Calculated properties

According to LDA, ZrTaSi2 in Pmmm, orthorhombic has a volume of 16.2 Å³/atom.

According to SevenNet-l3i5 (machine-learned potential), LiCu2Zn in P4/mmm, tetragonal has a formation energy of -0.12 eV/atom.

According to non-SCC DFTB (tight binding), high quartz (silica) (-0.75% [1-100] uniaxial strain) has an energy relative to the unstrained cell of 0.280 meV/atom and a uniaxial stress, positive in tension of -0.916 GPa.

According to PBE+D3(BJ), ScSb3Se4Te2 in R3m, rhombohedral (-1% (0001) biaxial strain) has a calculated smallest direct gap of 0.470 eV.

According to HSE06@PBE, Al3AsSb2 in Cc has a calculated band gap of 1.77 eV.

At the HSEsol level, KAl4O6I in P6/mmm, hexagonal shows a calculated band gap of 2.67 eV.

According to PBEsol, InGa3P4 in R3m, rhombohedral has a hole mass (harmonic mean over directions) of 0.224 m_e.

At the GFN1-xTB (tight binding) level, Mo6SnS8 in R-3 shows a volume of 18.7 Å³/atom. In experiments on it, the volume is 18.54 Å³/atom (diffraction).

According to rVV10, lead selenite in P21/m, monoclinic (+1.6% biaxial strain parallel to (001), zero out-of-plane strain) has a lowest optical phonon at the zone centre (negative if imaginary) of 46.63 cm⁻¹.

According to PBE+D3(BJ), NbMoSe2Te2 in P3m1 has a formation energy of -0.54 eV/atom.

At the PBEsol level, Mg2ZrTiO6 in Fm-3m, cubic shows an electron effective mass of 0.27 m_e.

At the PBEsol level, MoPt in P-6m2, hexagonal shows a volume of 15.0 Å³/atom.

At the MS2 level, Sn2Si4C5Ge in Pm, monoclinic shows a formation energy of 0.20 eV/atom.

At the PBE+U level, Cs4Rb2Mn2O7 in P21/c, monoclinic shows a magnetic moment of 0.40 μB/atom.

According to GFN1-xTB (tight binding), tungsten triselenide in P6/mmm, hexagonal has a volume of 31.9 Å³/atom.

According to revPBE+D3(BJ), a 2D sheet of In2GaAlSe6 (strained +1.5% along both in-plane axes) has a hole mass (harmonic mean over directions) of 0.516 m_e.